Simulation summary

1. MnFeNiAl (space group F-43m): DFT (PBEsol) volume per atom 11.3 Å^3/atom
2. ZrNi3 (space group Pm-3m): r2SCAN+rVV10 volume per atom 12.7 Å^3/atom; vs lab value: ZrNi3 (P63/mmc): volume = 13.13 Å³/atom (diffraction)
3. Li2NbBiO6 (space group R3), ordered, space group R3, 70% unlike pairs: PET-OMAD-S (machine-learned potential) volume per atom 11.7 Å^3/atom
4. ordered PtGe0.25Si0.75 (space group Pm), -1% uniaxial strain parallel to [100]: DFT-LDA volume per atom 15.0 Å^3/atom